DFT results

Experiment gives unstrained CrB2 (hexagonal C32 (AlB2-type), P6/mmm) an ordered moment of 0.5 μB (single crystal, for Cr, neutron scattering). With MS-B86bl, we obtain for AlB2-type CrB₂ (sheared by +2.25% between the [11̄00] and [112̄0] axes) a DOS within ~0.2 eV of E_F of 0.439 states/eV per atom, a Fermi-surface average of v_F of 3.304 10⁵ m/s, a spin polarization near E_F of 59.72 %, a largest local spin magnetic moment μ_spin of 1.989 μ_B, an E_strained − E_unstrained of 2.828 meV per atom and a shearing stress of 4.970 GPa. Calculations on TaCsOBr₂Cl₂ [C2, no. 5] with DFT (r2SCAN) yield a density of 4.665 g/cm3, an average nearest-neighbor distance of 2.425 angstrom, a unit cell dimension b of 3.960 angstrom, a length of lattice vector c of 8.392 angstrom, a ∠(a, c) of the conventional cell of 111.9 deg and an average distance from Cl to the nearest atom of 2.377 angstrom.